r²SCAN+rVV10 predicts that the (010) surface of MgMnBi2S4Br2 [C2/m] (7.8 Å film) (remark: not the ground state) has an E_vac − E_VBM of 5.73 eV.
DFT (PBEsol) gives Lu on the vanadium site in L12 Pt3V (1 out of 8) an electronic DOS in a window of about ±0.4 eV centered on the Fermi energy of 0.952 states/eV per atom, a spin polarisation in the vicinity of the Fermi level of 63.16 % and a maximum spin magnetic moment on a single atom of 1.449 μB.
rVV10 gives a neutral Te-site vacancy in monoclinic Pt2VSe4Te2 [C2/m] (27-atom supercell) an electronic DOS in a window of about ±0.4 eV centered on the Fermi energy of 0.555 states/eV per atom, a spin polarisation in the vicinity of the Fermi level of 39.20 %, a total spin magnetic moment of the cell of 4.033 μB and a maximum spin magnetic moment on a single atom of 1.589 μB.
DFT (PBEsol) gives Nb on the Ti site in trigonal MoTiSi [P31m] (1 out of 9) a substitution energy E_sub of 0.11 eV.
rigid-ion Morse (force field) predicts that rhombohedral Ti2ZnMgO6 [R3] has a B_0 of 165 GPa.
hybrid DFT (HSE06) predicts that a neutral Al antisite on the Zr site (14-fold site) in orthorhombic AlZr3C [Cmcm] (supercell size: 30 atoms, reference: pure elements) (remark: doubtful: it includes the strain energy of another functional's geometry) has an energy of formation of 1.71 eV.
hybrid DFT (HSE06) gives hexagonal InZnHf4N2 [P-6m2] an electronic DOS in a window of about ±0.4 eV centered on the Fermi energy of 0.259 states/eV per atom.
DFT (PBEsol) predicts that As on the N site (site 5 of 6) in trigonal Al3GaSc2N6 [P3m1] (1 out of 24) (remark: doubtful) has a substitution energy E_sub of 6.04 eV.
r²SCAN+SOC predicts that the (010) surface of LuO2 [C2/m] (3.6 Å film) has an E_vac − E_VBM of 5.13 eV.
DFT (r2SCAN) predicts that monoclinic Cu4Sc2YLaO8 [C2/m] has a density of 4.908 g cm⁻³, a mean nearest-neighbour (NN) spacing of 1.923 angstrom, a lattice constant a of 23.55 angstrom, a cell length b of 3.453 angstrom, a lattice constant c of 6.021 angstrom and a ∠(a, c) of the conventional cell of 104.7 degrees.
HISS gives the (010) facet of monoclinic GaZnCuSe3 [Cm] (4.0 Å thick film) a calculated energy gap of 3.08 eV.
DFT (r2SCAN) predicts that Pd substituting for Sn in rutile SnO2 [P42/mnm] (1 in 8) has a substitution energy E_sub of 4.56 eV.
Experiment gives bulk AlNi2Ta (Heusler, Fm-3m) a band gap of 0 eV (a metal, no gap). DFT-LDA gives the (110) facet of L21 AlNi2Ta (12.6 Å thick film) a calculated energy gap of 0.00 eV.
PET-OMat-S (machine-learned potential) gives orthorhombic Mo5Ti4 [Fmmm] an E_form of -0.09 eV per atom.
PET-MAD-S 1.6+D3(BJ) (machine-learned potential) predicts that rhombohedral Te2As2Se [R-3m] has an average volume per atom of 26.6 Å^3/atom.
DFT-LDA gives the (101) facet of tetragonal WGe2 [I4/mmm] (12.3 Å thick film) an electronic DOS in a window of about ±0.2 eV centered on the Fermi energy of 0.405 states/eV per atom.
HSEsol gives orthorhombic AgPSe [Pnma] a calculated energy gap of 0.00 eV.
DFT (r2SCAN) gives monoclinic AgMgKSe2 [C2/m] a calculated widest gap in the density of states around E_F of 2.235 eV and a calculated energy separation between the highest filled and lowest empty states of 2.235 eV.
SCAN gives monoclinic SnPt6Ba2Ge [C2/m] an electronic DOS in a window of about ±0.4 eV centered on the Fermi energy of 0.310 states/eV per atom.
hybrid DFT (HSE06) gives Ga on the Pb site in triclinic Ti3Pb2O8 [P-1] (1 out of 4) a substitution energy E_sub of 0.09 eV.
SevenNet-0 (machine-learned potential) gives O on the N site in tetragonal Al2NP [P-4m2] (1 out of 8) a substitution energy E_sub of -2.11 eV.
v2-sregTM gives Pd on the Cu site (site 1 of 2) in hexagonal GaZnCu6 [P-6m2] (1 out of 18) an electronic DOS in a window of about ±0.4 eV centered on the Fermi energy of 0.287 states/eV per atom.
DFT (PBEsol) gives the (010) facet of orthorhombic ordered K0.5Li0.5Br [Cmcm] (7.2 Å thick film) an E_vac − E_VBM of 6.62 eV.
N12 gives FePd8Cu2 [C2/m] a net magnetization of 0.45 μB/atom.
r²SCAN+D3(BJ)+SOC gives the (110) facet of tetragonal AgY5 [P4/mmm] (10.0 Å thick film) a surface energy of 1.11 J/m2.
HISS+SOC gives the (110) facet of triclinic AuLa3S6 [P-1] (3.6 Å thick film) a conduction band minimum below the vacuum level of 3.86 eV.
vdW-DF2 predicts that tetragonal Cu2CaSrCl8 [I422] has a calculated energy gap of 0.00 eV.
DFT (PBEsol) gives trigonal Ga2PtY3Mg3 [P31m] an electronic DOS in a window of about ±0.4 eV centered on the Fermi energy of 0.740 states/eV per atom.
DFT (r2SCAN) predicts that tetragonal Al3Ir6Nb2Si [I4mm] (remark: doubtful) has a formation energy referenced to the P4/mmm phases of NbIr3Al2 and NbIr3Si2 of -38.68 meV/atom.
Experimentally, CoLa2Ba2Te2O12 (R-3) has an ordered moment of 0.63 μB (for Co, 1.6 K, powder neutron diffraction). r²SCAN+rVV10 gives rhombohedral CoLa2Ba2Te2O12 [R-3] a maximum spin magnetic moment on a single atom of 2.627 μB.
DFT-LDA predicts that the (100) facet of orthorhombic AlAgO2 (8.0 Å thick film) has a calculated min. direct gap of 1.308 eV.
DFT (r2SCAN) gives Ta on the Cu site (site 1 of 2) in triclinic Nb2Cu3O8 [P-1] (1 out of 6) (remark: not the ground state) a total spin magnetic moment of the cell of 2 μB and a maximum spin magnetic moment on a single atom of 0.615 μB.